DFT results

cubic perovskite YAlO3 in Pm-3m / r2SCAN / theoretical smallest direct gap 4.036 eV
β-quartz GeO2 in P6222, at p = 9 GPa / PET-OMat-S (machine-learned potential) / volume 15.2 Å³/atom [experiment: GeO2 (P42/mnm) at ambient pressure: volume 9.20 Å³/atom (diffraction)]
B2 FeRh in Pm-3m / MS2 / magnetic moment 2.18 μB/atom [experiment: saturation moment per atom 1.85 μB (CsCl-type, polycrystal, 52.0 at.% Rh; high-temperature ferromagnetic phase, extrapolated to 0 K, magnetization)]
Al2 Lu1 O6 Y1 in P4/mmm / PBE / theoretical smallest direct gap 3.651 eV
Ge1 Mg2 N4 Si1 in Pc, under uniaxial strain of +0.75% in the [100] direction / PET-OMat-S (machine-learned potential) / energy relative to the unstrained cell 0.514 meV/atom / uniaxial stress, positive in tension 1.932 GPa
Ge1 Si7 in P-4m2, (001) in-plane biaxial strain of -2% / PBE0 / theoretical band gap 1.59 eV
Ba2 O6 Sn1 Ti1 in P4/mmm, under uniaxial strain of +2.4% in the [001] direction / LDA+U (remark: doubtful) / hole mass (harmonic mean over directions) 1.354 m_e
Al4 As2 P1 Sb1 in Pmm2, under uniaxial strain of -0.5% in the [001] direction / PBEsol / theoretical band gap 0.84 eV
Ag5 Cl4 F1 in I4/mmm, (100) in-plane biaxial strain of +1% / PBEsol (remark: doubtful: the gap is so narrow that the bands may be crossed or inverted) / theoretical band gap 0.13 eV
Pt1 Si2 Zr1 in Pmc21 / PBEsol / formation energy -0.66 eV/atom
Ga1 In1 Se2 in P-6m2 / PET-OMat-S+D3(BJ) (machine-learned potential) / volume 26.9 Å³/atom
As2 Ga2 In3 P3 in Imm2, (010) in-plane biaxial strain of +1.5% / LDA / volume 24.1 Å³/atom